Simulation summary

## CrNi2PtN (P4/mmm)
PET-OMat-S (machine-learned potential) results
average volume per atom: 11 A^3/atom

## LiScNiPb (F-43m)
r²SCAN results
average volume per atom: 16 A^3/atom

## VGeO4 (I-4), -2% uniaxial strain along [001]
PBEsol results
average volume per atom: 18 A^3/atom

## Ge3S5Se (Cm)
rVV10 results
average volume per atom: 21 A^3/atom

## silica (P2₁/c), biaxially strained by -0.8% in the (001) plane
optPBE-vdW results
average volume per atom: 14 A^3/atom
measured: unstrained SiO2 (P3221): volume = 12.55 Å³/atom (diffraction)

## Al₃As₃Si₃SeS₂ (P31m)
r2SCAN+D3(BJ) results
average volume per atom: 23 A^3/atom

## WCrV (I4mm)
SCAN+rVV10 results
average volume per atom: 13 A^3/atom

## WTaS3Se (P3m1)
r2SCAN+rVV10 results
average volume per atom: 19 A^3/atom